- SrSn2Se4 (Fdd2): LAK (remark: it relaxed far from the starting structure) V/N 33.0 Å³/atom; vs experiment: volume 28.99 Å³/atom (293 K, diffraction)
- ICl (P2_1/c): PET-OMATPES (a learned potential that was trained on r2SCAN), at its own relaxed structure and not DFT's V/N 37.5 Å³/atom; vs experiment: volume 35.72 Å³/atom (diffraction)
- Pd3P2S8 (P-3m1): DFT (r2SCAN) lattice parameter along the a axis 7.071 angstrom, lattice parameter c 7.313 angstrom; vs experiment: a = 6.836, c = 7.239 Å (trigonal, single crystal)
- CdIn2S4 (cadmium indium sulfide) (Fd-3m): BEEF-vdW V/N 24.2 Å³/atom; vs experiment: volume 22.48 Å³/atom (diffraction)
- CdCl2-type NiCl2 (R-3m): DFT (r2SCAN) V/N 21.1 Å³/atom; vs experiment: volume 20.31 Å³/atom (diffraction)
- Al2W3O12 (aluminum tungsten oxide) (Pbcn): LDA, Reuss's bound, as under hydrostatic pressure bulk modulus 45 GPa
- Mn2O3 (Pbca): r2SCAN+U spin magnetic moment of Mn 3.43 μB; vs experiment: ordered moment 3.1 μB (for Mn, 2 K, neutron powder diffraction)
- C14 Laves phase NbFe2: vdW-DF-cx V/N 12.4 Å³/atom